Relaxed structures from a DFT study of Na on B's site in BAs (F-43m)

They can include metastable forms and reference structures, such as a clean host or a free molecule. Learned potentials proposed many of the starting structures, and made any amorphous part.

A periodic cell (As27B26Na), relaxed in r2SCAN with forces of up to 0.11 eV/Å left:
54
Lattice="-7.1767 0 7.1767 0 7.1767 7.1767 -7.1767 7.1767 0" pbc="T T T"
Na -0.694 0.694 0.881
As -3.566 3.566 3.537
As -5.97 5.969 3.531
As -8.342 8.342 3.574
B -2.37 2.37 4.738
B -4.772 4.771 4.732
B -7.149 7.15 4.759
As -5.969 3.578 5.925
As -3.578 5.972 5.922
As -10.739 8.347 5.935
As -8.349 10.739 5.935
As -8.355 5.966 5.956
As -5.965 8.356 5.957
B -4.737 2.401 7.072
B -2.402 4.738 7.071
B -7.147 4.771 7.143
B -4.769 7.149 7.143
B -9.549 7.166 7.154
B -7.166 9.55 7.154
As -8.34 3.572 8.321
As -10.744 5.954 8.328
As -5.968 5.97 8.347
As -3.57 8.343 8.322
As -8.358 8.358 8.35
As -5.955 10.745 8.329
As -10.755 10.756 8.392
As -12.819 8.594 8.533
As -8.593 12.818 8.531
B -9.538 4.76 9.526
B -7.162 7.164 9.546
B -4.76 9.54 9.526
B -4.79 4.791 9.573
B -11.891 7.149 9.558
B -9.543 9.543 9.561
B -14.275 9.62 9.591
B -7.154 11.889 9.557
B -9.618 14.28 9.594
As -8.354 5.959 10.736
As -5.96 8.357 10.737
As -10.738 8.352 10.77
As -8.351 10.738 10.771
As -13.148 10.814 10.82
As -10.816 13.147 10.822
B -9.565 7.166 11.889
B -7.168 9.565 11.892
B -11.942 9.564 11.952
B -9.563 11.943 11.953
B -14.325 12.008 11.994
B -12.009 14.329 11.995
As -8.389 8.39 12.975
As -10.771 10.772 13.155
As -13.27 13.265 13.287
B -9.549 9.551 14.239
B -11.981 11.982 14.289
